Calculated properties

When AlB2-type hafnium diboride (P6/mmm, #191) (at a pressure of 7.5 GPa) is calculated with PET-MAD-S 1.6 (machine-learned potential) (remark: without LO-TO splitting), the highest zone-center phonon is 822 cm-1.
When Mg1 O2 Zn1 (P-6m2, #187) (ε_[1-100] = -1%, uniaxial) is calculated with HSE06@PBE, the computed band gap is 3.03 eV. In experiments on Mg0.5Zn0.5O (alloy), the band gap is 4.5 eV (film, metastable solid solution).
We ran AM05 on cristobalite-type boron arsenate and found that its computed band gap is 4.50 eV.
When SrAs2O6 (P-31m) (on the lattice of SrSb2O6) is calculated with DFT (PBEsol), the mean distance to the nearest neighbour is 2.020 Å and the mean distance from the As site to its 6 nearest neighbours is 1.940 Å.
We ran DFT-LDA on C3 Hf2 Ti1 (P-3m1, #164) and found that its density of states within about 0.2 eV of the Fermi level is 0.145 states/eV per atom, its shear modulus (Hill average) is 192.8 GPa, its Young's modulus (Hill average) is 466.3 GPa, its elastic constant C11 is 517.2 GPa, its elastic constant C12 is 134.6 GPa and its elastic constant C13 is 151.3 GPa.
When c-boron arsenide is calculated with GW (G0W0@LDA), the computed smallest direct gap is 4.186 eV. As measured, it has a smallest direct gap of 4.12 eV (zinc blende, 300 K, spectroscopic ellipsometry).
When Al1 In1 N2 (R3m, #160) (using the GaAlN₂ cell parameters) is calculated with HSE06@PBE, the computed smallest direct gap is 2.569 eV. Experiment gives Al0.5In0.5N (alloy, wurtzite, P63mc) an optical gap of 2.56 eV (film, sputtered on sapphire, degenerate n-type 10^20-10^21 cm-3, Burstein-Moss shifted).
We ran PET-OMAD-S (machine-learned potential) on B3N2Sb (I-4m2) and found that its volume is 9.6 Å³/atom.